DFT (PBEsol) gives Ba2Au5Sb2As (space group P-4m2) (remark: doubtful) a density of states within about 0.2 eV of the Fermi energy of 0.296 states/eV per atom.

CHGNet 0.3.0 (machine-learned potential) gives AgZnTaO4 (space group I-4) a single-crystal elastic constant C44 of 6.03 GPa, a Voigt-Reuss-Hill Poisson ratio ν_VRH of 0.436, a longitudinal sound velocity vl (polycrystalline) of 2.908 km/s, a shear sound speed (polycrystalline) of 0.982 km/s and a Debye temperature from elastic wave velocities of 128.9 K.

r2SCAN meta-GGA gives ordered CdW0.5Mo0.5N2 (space group P-6m2) an atomic volume of 11.4 Å³ per atom.

PET-OMat-S+D3(BJ) (machine-learned potential) predicts that Li2PdBr6 (space group R-3) has a Voigt–Reuss–Hill shear modulus of 10.84 GPa, a Young's modulus (Voigt–Reuss–Hill average) of 27.48 GPa, a single-crystal elastic constant C11 of 52.19 GPa, a single-crystal elastic constant C12 of 11.60 GPa, a single-crystal elastic constant C13 of 10.20 GPa and a single-crystal elastic constant C33 of 22.64 GPa.

DFT (PBEsol) predicts that wurtzite-stannite Cu2HgSiSe4 has an atomic volume of 22.1 Å³ per atom.

HSE06 hybrid DFT gives Cd3Be2STe4 (space group Cm) a bulk elastic modulus of 49 GPa.

r2SCAN meta-GGA gives YRu3AlSn (space group P-6m2) an atomic volume of 18.2 Å³ per atom.

DFT (PBEsol) predicts that Pb2HgSnS4 (space group R-3m) (remark: doubtful: the gap is so narrow that the bands may be inverted) has a reciprocal of the direction-averaged inverse hole effective mass of 0.334 m0.

rVV10 predicts that C12H8Br2AuN4 (space group P-1) (pressurized to 7.5 GPa) has an atomic volume of 9.9 Å³ per atom.

MACE-MPA-0 (machine-learned potential) predicts that Ta7Pd6 (space group R-3m) has a Voigt–Reuss–Hill shear modulus of 77.61 GPa, a Young's modulus (Voigt–Reuss–Hill average) of 209.4 GPa, a single-crystal elastic constant C11 of 375.6 GPa, a single-crystal elastic constant C12 of 186.3 GPa, a single-crystal elastic constant C13 of 153.5 GPa and a single-crystal elastic constant C33 of 346.0 GPa.

r2SCAN meta-GGA predicts that MoAgCl6 (space group R-3) (uniaxially strained by +2% along [1-100]) has a density of states within about 0.2 eV of the Fermi energy of 0.441 states/eV per atom, a spin polarisation in the vicinity of the Fermi level of 100 %, a highest spin magnetic moment among all atomic sites of 0.864 μ_B, an energy difference ΔE with respect to the unstrained lattice of 0.105 meV atom⁻¹ and a σ_uniaxial (tensile > 0) of 0.355 GPa.

HSE06 hybrid DFT gives MnIn2SnO6 (space group R3) ((10-10) biaxial strain, ε = +1.5%) a net spin moment of 0.50 μB/atom.

DFT (PBEsol) gives keatite (silica) (uniaxially strained by +1.5% along [001]) an atomic volume of 14.5 Å³ per atom. In the lab, unstrained SiO2 (P43212) shows a volume of 13.22 Å³/atom (293 K, diffraction).

r2SCAN meta-GGA gives VZnCd2In3 (space group C2/m) a calculated energy band gap of 0.00 eV.

DFT (PBEsol) gives SrNiCuZn (space group R3m) a frequency of the lowest Γ-point optical mode (negative values denote imaginary frequencies) of 68.00 1/cm.

r2SCAN meta-GGA predicts that ordered Ir3Sn0.5Ge0.5 (space group I-42m) has an atomic volume of 15.0 Å³ per atom.

vdW-DF2 gives Sc2Hg3Sb4 (space group P-43m) an electron effective mass of 0.45 m0.

DFT (PBEsol) gives Mg2Sc2MnS6 (space group C2/m) an atomic volume of 18.8 Å³ per atom.

HSE06 hybrid DFT predicts that CoAg (space group R-3m) (magnetic ordering: ferromagnetic) has a spin polarisation in the vicinity of the Fermi level of -54.68 %.

optB88-vdW predicts that TlMgBiI6 (space group P312) (remark: without LO-TO splitting) has a highest-frequency Γ mode without LO–TO splitting of 217 1/cm.

r2SCAN meta-GGA gives BaNiPb2 (space group Cmcm) a Debye temperature from elastic wave velocities of 177.5 K.

r2SCAN meta-GGA predicts that InAlS3 (space group Pm-3m) (remark: doubtful) has a density of states within about 0.2 eV of the Fermi energy of 0.903 states/eV per atom.

DFT (PBEsol) predicts that YNi4B (space group P6/mmm) ((0001) biaxial strain, ε = +0.5%) has a density of states within about 0.4 eV of the Fermi energy of 0.585 states/eV per atom, an energy difference ΔE with respect to the unstrained lattice of 0.510 meV atom⁻¹ and an average in-plane normal stress (+ tensile, − compressive) of 1.508 GPa.

DD-RSH-CAM gives C7H3ClN2O2 (space group P-1) a calculated energy band gap of 5.78 eV.